{"formula": "La2Fe2O3S2", "sg": "I4/mmm, tetragonal", "xc": "r²SCAN", "a [angstrom]": 4.026, "c-axis lattice parameter [angstrom]": 17.99, "ρ [g/cc]": 5.715, "average nearest-neighbour interatomic distance [angstrom]": 2.302, "shortest O nearest-neighbour distance [angstrom]": 2.013, "maximum first-shell bond length around oxygen [angstrom]": 2.366, "measured": "a = 4.04, c = 17.88 Å (powder, 295 K, combined X-ray and neutron Rietveld refinement)"}